DFT-PBE predicts that 2H-silicon carbide (P63mc) (started as wurtzite) has a ΔE (vs. R3m phase) of 3.29 meV per atom.

PBE+D3(BJ) predicts that monoclinic Sb4Se3SI4 (Pm) has an average volume per atom of 30.3 Å3/atom.

DFT (LDA) gives A15 Nb3Ga (Pm-3n) (remark: doubtful: the average over energy may be far from the value at the Fermi level itself, and can even change the other way) a density of states within about 0.2 eV of the Fermi energy of 1.573 states/eV per atom.

DFT-PBE predicts that PtPdGeSi (Cm) (remark: doubtful: it includes the strain energy of another functional's geometry) has a relative energy E_rel (reference: Pm ordering) of -6.595 meV per atom.

MACE-MPA-0 (machine-learned potential) gives MgNbC2 (P4/mmm) (remark: without LO-TO splitting) a highest Γ-point phonon frequency of 505 1/cm.

RPBE+D3 predicts that orthorhombic indium bismuthide (Pmmn) has a total DOS at the Fermi energy of 0.453 states/eV per atom.

DFT (LDA) predicts that trigonal ordered In0.5Al0.5Sb (P3m1) (+1% uniaxial strain along [11-20]) has a lowest ω_opt(Γ) (< 0 if imaginary) of 37.08 1/cm.

DFT (LDA) gives LaGa2 (P6/mmm) (on the lattice of SrGa2) a density of states within about 0.2 eV of the Fermi energy of 0.586 states/eV per atom and an avg. Fermi velocity v_F of 4.589 10⁵ m/s.

WC gives trigonal Cd4SSeTe2 (P3m1) (P3m1 order with 30% unlike pairs) (remark: doubtful: it includes the strain energy of another functional's geometry) a formation energy from the elements of -0.44 eV/atom.

MACE-MPA-0 (machine-learned potential) predicts that tetragonal Rb4FeSbCl12 (P4/mmm) (-2% biaxial strain in the (001) plane) has an E_strained − E_unstrained of 1.718 meV per atom and an average in-plane stress (tensile positive) of -0.255 GPa.

revPBE predicts that cubic indium(I) oxide (Pn-3m) has a lowest ω_opt(Γ) (< 0 if imaginary) of -84.70 1/cm.

DFT-PBEsol predicts that TiSiO4 (P2) (-1.5% biaxial strain in the (100) plane) (remark: doubtful) has an average electron effective mass of 6.29 m₀.

PET-OMat-S (machine-learned potential) gives L12 ScGa3 an average volume per atom of 17.5 Å3/atom. When it is measured, the volume is 17.17 Å³/atom (diffraction).

GLLB-SC gives a sheet of WSSe an average electron effective mass of 0.38 m₀.

EAM (force field) gives PdAu7 (Fm-3m) a polycrystalline longitudinal sound velocity of 3.382 km/s, a transverse sound velocity v_t of the polycrystalline aggregate of 1.285 km/s and a Debye characteristic temperature from elastic data of 169.8 K.

PET-OMat-S (machine-learned potential) gives monoclinic PtPdNi2Si4 (Pm) an average volume per atom of 13.7 Å3/atom.

DFT-PBE predicts that tetragonal TiSiC2 (P-4m2) has a bulk modulus of 180 GPa.

DFT-PBE predicts that L12 Ni3Fe (Pm-3m) has a Debye characteristic temperature from elastic data of 496.5 K. As measured, Ni3Fe (phase not stated) has a Debye temperature of 400 K (calorimetric, approximate value, specific heat).

MACE-MPA-0 (machine-learned potential) predicts that rock-salt ScP (Fm-3m) (at 8 GPa) has an average volume per atom of 17.5 Å3/atom. In the lab, ScP (Fm-3m) at ambient pressure shows a volume of 18.74 Å³/atom (diffraction).

DFT (r2SCAN) predicts that monoclinic ordered Ta0.75Nb0.25C (C2/m) (+1% biaxial strain in the (001) plane) has an average volume per atom of 11.3 Å3/atom.

DFT-PBE gives tetragonal V2CO (P4/mmm) (on the lattice of V2CN) a magnetic moment per atom of 0.14 μB per atom.

rVV10 predicts that orthorhombic stannous oxide (Cmce) has an average volume per atom of 18.8 Å3/atom. Experimentally, SnO (P4/nmm) has a volume of 18.13 Å³/atom (296 K, diffraction).

DFT-PBEsol gives rhombohedral SrMgSeTe (R3m) a formation energy from the elements of -1.42 eV/atom.

DFT (r2SCAN) predicts that stishovite (silicon dioxide) (P42/mnm) has an average volume per atom of 7.8 Å3/atom. Experiment gives it a volume of 7.79 Å³/atom (diffraction).